DFT results

crystal  space group  method  B0 [GPa]  experiment
RbRa4B3N6  Im-3m  r²SCAN  61  -
La4MgTi3O12  P-1  r2SCAN+U  161  -
LiV2OF7  C2/m  r2SCAN+U+rVV10  76  -
Co5Al6  Immm  r²SCAN  152  -
FeCo2Pd  P4/mmm  r²SCAN  186  -
MnFeF5  C2/c  r2SCAN+U  46  -
MgSnN2  Pna21  r²SCAN  133  -
TiTcO4  P1  r2SCAN+U  241  -
CaMn4C3  P4/mmm  r²SCAN  142  -
Ca2CrOsO6  P21/c  r2SCAN+U  188  -
NiCoO3  R3  r2SCAN+U  228  -
Os2HfSi  Fm-3m  r2SCAN+rVV10  279  -
La5RuTl2  Pbam  r²SCAN  46  -
silicon nitride (Si3N4)  I-42m  r²SCAN  212  Si3N4 (P63/m): bulk modulus 270 GPa (equation of state)
bismuth triselenide (Bi2Se3)  Fd-3m  r2SCAN+rVV10  9  Bi2Se3 (R-3m): bulk modulus 32.9 GPa (powder, equation-of-state fit)
cubic perovskite BaNbO3  Pm-3m  r²SCAN  185  -